Computed values

w-aluminium nitride by PET-MAD-S 1.6 (machine-learned potential) -> volume 10.4 Å³ per atom [measured: volume 10.43 Å³/atom (diffraction)]
AlB2N2P [P-6m2], at 3 GPa by PET-OMat-S+D3(BJ) (machine-learned potential) -> volume 12.1 Å³ per atom